DFT results

DFT-PBEsol predicts that InSbTe4 in P-1 has a density of states within about 0.4 eV of the Fermi energy of 0.577 states/eV per atom.
DFT-PBEsol gives Zr3Ir2Si4 (zirconium iridium silicide) in C2/m a theoretical electronic band gap of 0.0 eV.
PET-OMAD-S (machine-learned potential) gives gold (-0.75% (111) biaxial strain) a mean atomic volume of 17 A^3/atom. In experiments on unstrained Au (Fm-3m), the volume is 16.88 Å³/atom (293 K, diffraction).
PET-OMAD-S (machine-learned potential) gives Cu2PbSeS2 in Cc an E_form of -0.2 eV/atom.
DFT-HSE06 gives BaSiTe3 in C2/m an electron effective mass m* of 0.70 m_0.
r2SCAN+rVV10 gives PtGe2O4 in P21/c an electron effective mass m* of 0.43 m_0.
DFT-r2SCAN predicts that Fe4CoMn4 intermetallic in I4/mmm has an E_form of 0.6 eV/atom.
DFT-r2SCAN gives Hg2Cu4SiGeS4Se4 in P1 a mean atomic volume of 21 A^3/atom.
PET-OMat-S+D3(BJ) (machine-learned potential) predicts that CdMgSeTe in R3m has a B_0 of 43 GPa.
optB88-vdW predicts that LaScAl2O6 (lanthanum scandium aluminum oxide) in P-3m1 (+0.5% axial strain in the [11-20] direction) has a mean atomic volume of 12 A^3/atom.
SevenNet-l3i5 (machine-learned potential) gives Fe3InCd2 in P4/mmm an E_form of 0.4 eV/atom.
DFT-HSE06 predicts that chalcopyrite cadmium tin phosphide (+3.6% [110]/[001] shear strain) has an electron effective mass m* of 0.08 m_0. When unstrained CdSnP2 (chalcopyrite, I-42d) is measured, the electron mass is 0.036 m_e (300 K).
DFT-r2SCAN gives Pb4ZnS2Se3 in I-4m2 an E_form of -0.5 eV/atom.
DFT-HSE06 gives W2NbSe4Te2 in P3m1 (remark: doubtful: it includes the strain energy of another functional's geometry) an E_form of -0.5 eV/atom.
WC gives LiAg6Al intermetallic in P4/mmm (remark: doubtful) a density of states within about 0.2 eV of the Fermi energy of 0.240 states/eV per atom.
DFT-PBEsol gives Mo2CrRhN (molybdenum chromium rhodium nitride) in P4/mmm a density of 9.644 g/cm3, an average nearest-neighbor distance ⟨d_NN⟩ of 2.125 Å, an a of 4.039 Å, a lattice parameter c of 3.809 Å and an average Rh-site bond length (12 nearest neighbors) of 2.802 Å.